Lu5Cr3O12 (P21/c) / r2SCAN+U / formation energy: -3.34 eV/atom
Ca3AsBr3 (Pm-3m) / DFT (PBE) / formation energy: -1.79 eV/atom
ScUO4 (C2/c) / r2SCAN meta-GGA / largest atomic moment: 0.89 μB / magnetisation: 0.16 T / lead of parallel spins over the best other order: 2 meV per magnetic atom
Mn2TcO4 (Imma) / r2SCAN+U / net magnetic moment: 1.00 μB/atom
CsB2F7 (P1) / DD-RSH-CAM with spin-orbit coupling / calculated band gap: 15.35 eV
monoclinic Cu2SnS3 / HSEsol / volume: 19.6 Å³/atom; vs experimental value: volume = 20.06 Å³/atom (293 K, diffraction)
Co2TeO6 (P21212, orthorhombic) / r2SCAN+U / density: 6.26 g/cm³ / energy above competing phases: 44 meV/atom
NaNi2F6 (C2, monoclinic) / r2SCAN+rVV10 / volume: 11.8 Å³/atom
KSr2I4Br (I4/mcm, tetragonal) / HSE06 hybrid DFT / calculated band gap: 4.60 eV
AgInSnSe4 (I-4, tetragonal) / HSE06 hybrid DFT / calculated least direct gap: 1.56 eV
Be4SiB4 (Cc, monoclinic) / DFT (PBE) / formation energy: 0.02 eV/atom
KNiIO6 (P312) / r2SCAN+rVV10 / shear modulus: 35 GPa / Young's modulus: 90 GPa
AcBC2N2 (P-1, triclinic) / r2SCAN meta-GGA / volume: 15.3 Å³/atom
Cr3Ir4O14 (P42/mnm, tetragonal) / r2SCAN+U / density: 8.85 g/cm³ / energy above competing phases: -2 meV/atom / states at Fermi level: 0.22 per eV per atom
Li2BaGeSe4 (I-42m) / r2SCAN+rVV10 / density: 4.41 g/cm³ / energy above competing phases: -27 meV/atom / cohesive energy: 3.88 eV/atom; vs experimental value: density = 4.431 g/cm³ (tetragonal, calculated from X-ray cell)
Ti5Ga3 (I4/mcm) / DFT (PBE) / density: 5.68 g/cm³ / energy above competing phases: -10 meV/atom / cohesive energy: 4.71 eV/atom / states at Fermi level: 0.98 per eV per atom
Sr5Sn3 (I4/mcm, tetragonal) / DFT (PBE) / density: 4.30 g/cm³ / energy above competing phases: 2 meV/atom / cohesive energy: 2.83 eV/atom / states at Fermi level: 0.47 per eV per atom
KMnF4 (C2/m, monoclinic) / r2SCAN+U+rVV10 / density: 3.21 g/cm³
Tl2BaSnS4 (Cc, monoclinic) / r2SCAN+rVV10 / bulk modulus: 29 GPa
TbPd4Cd3 (P4/mmm, tetragonal) / r2SCAN meta-GGA (remark: 4f levels left out) / calculated band gap: 0.00 eV
K4Cu3Cl8 (Cmmm, orthorhombic) / r2SCAN+rVV10 / largest atomic moment: 0.55 μB / magnetisation: 0.00 T / lead of parallel spins over the best other order: -5 meV per magnetic atom
Cs3Sb7 (P21, monoclinic) / HSE06 hybrid DFT / calculated band gap: 1.33 eV
HfTa3O6 (R-3, rhombohedral) / r2SCAN meta-GGA / volume: 13.9 Å³/atom
AcOBr (P4/nmm) / r2SCAN meta-GGA / volume: 23.5 Å³/atom; vs experimental value: volume = 22.62 Å³/atom (diffraction)